CoRu3Si8 in Pm-3m by DFT-PBEsol (remark: without LO-TO splitting) → ω_max(Γ) 368 cm^-1
Ni4CoSi10 in #71 by PET-OMat-S (machine-learned potential) (remark: without LO-TO splitting) → ω_max(Γ) 394 cm^-1
rock-salt hafnium monocarbide in #225 by optB88-vdW (remark: without LO-TO splitting) → ω_max(Γ) 408 cm^-1
ordered Hf0.5Zr0.5O2 in #115, ε_biax = +0.5% in the (001) plane by DFT-PBEsol (remark: without LO-TO splitting) → ω_max(Γ) 649 cm^-1
ordered Ga1.5Al0.5PBi in #38 by MACE-MPA-0 (machine-learned potential) (remark: doubtful: it relaxed to a cell whose proportions differ from the given one's by over 8%; without LO-TO splitting) → ω_max(Γ) 381 cm^-1
Pt3Co3Fe2 in #47 by EAM (force field) (remark: without LO-TO splitting) → ω_max(Γ) 261 cm^-1
B1 scandium mononitride by DFT (LDA) (remark: without LO-TO splitting) → ω_max(Γ) 316 cm^-1 [experiment: ScN (Fm-3m): highest zone-centre phonon = 340.7 cm⁻¹ (film, spectroscopic ellipsometry)]
CdZnO2 in R3m, +1% uniaxial strain along [0001] by DFT-PBE (remark: without LO-TO splitting) → ω_max(Γ) 510 cm^-1
L12 Pt3Fe in Pm-3m by DFT-PBE (remark: not the ground state; without LO-TO splitting) → ω_max(Γ) 181 cm^-1
alpha-cristobalite silicon dioxide in #92, uniaxial strain ε = +2% along [001] by non-SCC DFTB (tight binding) (remark: without LO-TO splitting) → ω_max(Γ) 1187 cm^-1 [experiment: unstrained SiO2 (P41212): highest zone-centre phonon = 1196 cm⁻¹ (powder, infrared spectroscopy)]
AlSc5N6 in #155 by PET-OMAD-S (machine-learned potential) (remark: without LO-TO splitting) → ω_max(Γ) 657 cm^-1
ordered ZnS0.5Se0.5 in #31 by Stillinger-Weber (force field) (remark: without LO-TO splitting) → ω_max(Γ) 452 cm^-1
TiBi2PbO6 in #146 by MACE-MPA-0+D3(BJ) (machine-learned potential) (remark: without LO-TO splitting) → ω_max(Γ) 574 cm^-1
ordered Al0.5In0.5N in #166 by DFT (LDA) (remark: without LO-TO splitting) → ω_max(Γ) 623 cm^-1
GeSiO4 in Cmmm by rigid-ion Morse (force field) (remark: without LO-TO splitting) → ω_max(Γ) 1003 cm^-1
VPdSi2 in #26 by PET-OMat-S (machine-learned potential) (remark: without LO-TO splitting) → ω_max(Γ) 407 cm^-1
hexagonal-diamond Ge in P63/mmc, at 3 GPa by Tersoff (force field) (remark: without LO-TO splitting) → ω_max(Γ) 346 cm^-1 [experiment: Ge (4-layer polytype, P63/mmc) at ambient pressure: highest zone-centre phonon = 299 cm⁻¹ (powder, Raman)]
SnSi2 in Imm2 by DFT (LDA) (remark: without LO-TO splitting) → ω_max(Γ) 475 cm^-1
MoP (molybdenum phosphide) in #187 by SevenNet-0 (machine-learned potential) (remark: without LO-TO splitting) → ω_max(Γ) 328 cm^-1 [experiment: highest zone-centre phonon = 409 cm⁻¹ (single crystal, Raman at room temperature)]
TiS2 (titanium(IV) sulfide), two-dimensional (2D) nanosheet by PET-MAD-S 1.6 (machine-learned potential) (remark: without LO-TO splitting) → ω_max(Γ) 403 cm^-1
AlLa3 in #221 by PET-OMat-S (machine-learned potential) (remark: without LO-TO splitting) → ω_max(Γ) 141 cm^-1
B1 titanium monocarbide, under an applied pressure of 12 GPa by rSCAN (remark: without LO-TO splitting) → ω_max(Γ) 557 cm^-1
AlFeLa2O6 in #225 by SevenNet-l3i5 (machine-learned potential) (remark: without LO-TO splitting) → ω_max(Γ) 684 cm^-1
sulvanite Cu3NbS4 in P-43m, +2% uniaxial strain along [001] by MACE-MPA-0 (machine-learned potential) (remark: without LO-TO splitting) → ω_max(Γ) 408 cm^-1 [experiment: unstrained Cu3NbS4 (P-43m): highest zone-centre phonon = 440 cm⁻¹ (infrared reflectivity)]
CrOBr (chromium oxybromide), two-dimensional (2D) nanosheet by DFT-PBEsol (remark: without LO-TO splitting) → ω_max(Γ) 597 cm^-1
TiCuO2 in #160 by DFT-PBEsol (remark: without LO-TO splitting) → ω_max(Γ) 534 cm^-1
ordered Mg0.5Zn0.5O in #31, uniaxial strain ε = -1% along [010] by DFT-PBE (remark: without LO-TO splitting) → ω_max(Γ) 533 cm^-1
MgCd2Te3 in Imm2 by DFT-PBEsol (remark: without LO-TO splitting) → ω_max(Γ) 249 cm^-1
Sb3Al3N2As4 in #156 by MACE-MPA-0 (machine-learned potential) (remark: without LO-TO splitting) → ω_max(Γ) 575 cm^-1
delafossite AgAlO2 in R-3m by DFT-PBE (remark: without LO-TO splitting) → ω_max(Γ) 675 cm^-1 [experiment: highest zone-centre phonon = 711 cm⁻¹ (3-layer polytype, powder, Raman)]
In5Ga3Te3Se5 in Cm by SevenNet-l3i5+D3(BJ) (machine-learned potential) (remark: without LO-TO splitting) → ω_max(Γ) 257 cm^-1
In5P3As2 in R3m by SevenNet-l3i5 (machine-learned potential) (remark: without LO-TO splitting) → ω_max(Γ) 329 cm^-1